Computed values

PBE gives orthorhombic Li₃AsO₄ (Pmn2₁) a d_max from Li to its first coordination shell of 2.023 Å. PBE predicts that tetragonal SrRuO₃ (I4/mcm) ((001) plane strained biaxially by -1.2%) has a length of lattice vector a of 5.487 Å, a cell parameter along the c axis of 8.113 Å, a crystallographic density Dx of 6.436 g/cm^3, an average distance from each atom to its closest neighbor of 2.104 Å, a minimum first-shell distance around Sr of 2.555 Å and a d_max from Sr to its first coordination shell of 3.086 Å. As measured, unstrained SrRuO3 (orthorhombic perovskite, Pnma) has a density of 6518 kg/m³. SevenNet-l3i5 (machine-learned potential) predicts that orthorhombic MnFe₂Pd₂Ni₇ (Pmm2) (+1.6% axial strain in the [010] direction) has an E_strained − E_unstrained of 1.280 meV atom⁻¹ and a uniaxial stress (tension positive) of 2.173 GPa. PBEsol predicts that rhombohedral NiAgAl₂ (R3̄m) has a mean Fermi velocity ⟨vF⟩ of 7.464 10⁵ m/s, a Drude plasma energy ħω_p averaged over directions of 6.702 eV, an ωp (basal plane) of 6.347 eV, an intraband plasma energy for polarisation parallel to the c axis of 7.360 eV, a (ρλ)_avg over directions of 9.503 10⁻¹⁶ Ω m² and a resistivity–mean free path product in the basal plane of 9.549 10⁻¹⁶ Ω m². PET-OMat-S (machine-learned potential) predicts that TiMoN2 (P-6) has a formation enthalpy of -1.01 eV per atom. PET-OMat-S (machine-learned potential) predicts that monoclinic GeSi₂ (Cm) ((001) plane strained biaxially by +0.75%) has a volume per atom of 21.6 Å³ per atom. PBE gives NiFe (P4mm) (-1% biaxial strain in the (001) plane) an electronic density of states near the Fermi level (within about 0.2 eV) of 0.745 states/eV per atom, a spin polarisation in the vicinity of the Fermi level of -42.31 %, a largest atomic spin magnetic moment of 2.629 μ_B, an E_strained − E_unstrained of 1.913 meV atom⁻¹ and an average in-plane stress (tensile positive) of -2.481 GPa. In experiments on unstrained Fe0.5Ni0.5 (alloy, Fm-3m), the ordered moment is 2.54 μB (single crystal, for Fe, 300 K, disordered, neutron scattering). PBE predicts that Nb5Ga13 (Cmmm) has a calculated band-gap energy of 0.00 eV. PET-OMAD-S (machine-learned potential) gives hcp Cu a volume per atom of 11.3 Å³ per atom. In experiments on Cu (Fm-3m), the volume is 11.81 Å³/atom (diffraction). PBEsol predicts that hexagonal TiFe₆Si₆ (P6/mmm) has a net spin moment of 0.57 μB per atom. B3LYP gives CdZnTe2 (P3m1) a calculated minimum direct energy gap of 1.867 eV. PBE gives InNaO (P4/mmm) (remark: doubtful: it includes the strain energy of another functional's geometry) a formation enthalpy of -0.88 eV per atom. PBEsol predicts that V4MoCAs4 (P3m1) has a volume per atom of 13.6 Å³ per atom. GW (G0W0 from PBE) predicts that PbSnI6 (R3) (-2.4% uniaxial strain along [11-20]) has a calculated minimum direct energy gap of 1.711 eV. PBE predicts that orthorhombic Ga₂AlNP₂ (Imm2) (under 5 GPa pressure) has a volume per atom of 16.4 Å³ per atom. PBE predicts that trigonal TaWN₂ (P3m1) has a volume per atom of 12.6 Å³ per atom. SevenNet-l3i5 (machine-learned potential) gives a two-dimensional (2D) nanosheet of GeSSe (in-plane εxx = εyy = +4%) an E_strained − E_unstrained of 29.95 meV atom⁻¹ and a mean in-plane 2D stress (positive = tensile) of 2.980 N/m. LDA gives tetragonal LaPd₂Ge₂ (I4/mmm) (at the lattice parameters of LaNi₂Ge₂) an electronic density of states near the Fermi level (within about 0.2 eV) of 0.540 states/eV per atom. PBEsol gives AuGaSeTe (R3m) a volume per atom of 27.1 Å³ per atom. r2SCAN predicts that hexagonal WSi₂ (P6/mmm) has a volume per atom of 13.8 Å³ per atom. In the lab, WSi2 (I4/mmm) shows a volume of 13.48 Å³/atom (diffraction). PET-OMat-S (machine-learned potential) gives orthorhombic Pt₂GeSi (Pmc2₁) (-3% axial strain in the [010] direction) an E_strained − E_unstrained of 6.731 meV atom⁻¹ and a uniaxial stress (tension positive) of -4.414 GPa. mBJ gives LiAg3I4 (C2/m) (remark: doubtful) a hole effective mass mh* harmonically averaged over directions of 0.684 m_0. LDA gives monoclinic Sn₂Mo₂S₇Se (Pm) a calculated band-gap energy of 0.00 eV. PBE gives calcite-type ZnCO₃ ((101̄0) plane strained biaxially by -3%) an electron effective mass of 0.69 m_0.